Formula; Space group; System; Theory; Result; lab value
NbMoGe4; #123; -; r2SCAN; total magnetic moment per atom 0.00 μB per atom; -
Rb2W4O13; #168; -; r2SCAN; "maximum longitudinal piezoelectric stress coefficient 4.72 C/m²; maximum longitudinal piezoelectric strain coefficient 44.5 pC/N; maximum piezoelectric voltage constant g33 120.8 mV m/N; max. piezoelectric shear coefficient d_shear 46.6 pC/N; hydrostatic piezoelectric strain constant 10.4 pC/N; largest squared coupling factor of the longitudinal thickness mode 49.8 %"; -
TiBi; #194; -; r2SCAN; average volume per atom 24.0 Å3/atom; -
SrCa2Bi2; #164; temperature: 300; Boltzmann equation in PET-MAD (on a structure that the potential relaxed and DFT didn't); thermal-conductivity-weighted median phonon mean free path at 300 K from the BTE with a machine-learning interatomic potential 28.1 nm; -
LiGaTiO4; #74; -; r2SCAN; heat of formation -2.65 eV/atom; -
B2SO6; #122; -; r2SCAN+rVV10; average volume per atom 9.6 Å3/atom; -
Cu2OF2; Ibam; -; r2SCAN; average volume per atom 11.0 Å3/atom; -
Ba2Rh3Ir; #166; -; r2SCAN+rVV10; total magnetic moment per atom 0.15 μB per atom; -
HfTe4Cl6; #2; -; r2SCAN+D4; average volume per atom 31.3 Å3/atom; volume 30.88 Å³/atom (diffraction)
YIr2Si2; P4/nmm; -; anisotropic Eliashberg theory in r2SCAN; Tc (anisotropic Eliashberg, r2SCAN) 2.1 K; superconducting temperature 2.52 K (by heat capacity, on a polycrystal)
Pd3H4; #166; -; r2SCAN+rVV10; average volume per atom 8.6 Å3/atom; -
Li2NiAl3; P-3m1; -; r2SCAN; heat of formation -0.30 eV/atom; -
K2TlAsS3; P213; -; r2SCAN+rVV10; heat of formation -0.89 eV/atom; -
K2Au3Ge5; #72; -; PBE; "mass per unit volume 7.50 g/cc; energy relative to competing phases 44 meV per atom; E_coh per atom 3.13 eV/atom; DOS(EF) 0.37 per eV per atom"; -
ordered In2Te2Se0.5S0.5; #156; -; HSE06; "calculated smallest direct band-gap energy Eg,dir 1.30 eV; calculated energy gap including spin-orbit interaction 1.02 eV"; -
SrGa8; #139; wavelength: 800, thickness: 10; PBEsol, for the best-conducting or the mean polarisation; lowest plasmon energy for the most conductive or the average polarisation 13.19 eV; -
ScMgRu2; #225; -; r2SCAN; "mass per unit volume 7.22 g/cc; energy relative to competing phases 198 meV per atom; E_coh per atom 4.73 eV/atom; DOS(EF) 0.86 per eV per atom"; -
VCrH3; #129; -; r2SCAN; "largest site-resolved magnetic moment 2.66 μB; magnetization 0.00 T; magnitude of the spin polarization at the Fermi level 0.0 %; energy of the lowest non-ferromagnetic order relative to the ferromagnetic state -301 meV per magnetic atom"; -
NaAlF4; #63; -; r2SCAN; high-frequency dielectric constant ε∞ 1.83; -
Ti2CO; #166; -; r2SCAN+rVV10; "largest site-resolved magnetic moment 0.93 μB; magnetization 0.00 T; magnitude of the spin polarization at the Fermi level 0.0 %; energy of the lowest non-ferromagnetic order relative to the ferromagnetic state -74.4 meV per magnetic atom"; -
Ba4PtHg3; #229; -; PBEsol; average volume per atom 31.8 Å3/atom; -
CsRbHfF6; #216; -; r2SCAN; total magnetic moment per atom 0.00 μB per atom; -
orthorhombic GeSe; -; -; r2SCAN; "effective hole mass mh* along the direction of largest mass 0.86 m_e; separation ΔE between the top valence band and the next lower band at the hole band edge 0.53 eV; smallest splitting between the lowest and next conduction bands near the conduction band minimum 1.55 eV; minimum splitting between the top two valence bands near the VBM 0.21 eV; absolute CBM offset between spin channels 0.00 eV; magnitude of the exchange splitting of the valence band edge 0.00 eV"; -
ZrBeB; #74; -; r2SCAN+rVV10; "mass per unit volume 5.24 g/cc; E_coh per atom 6.05 eV/atom; DOS(EF) 0.288 per eV per atom"; -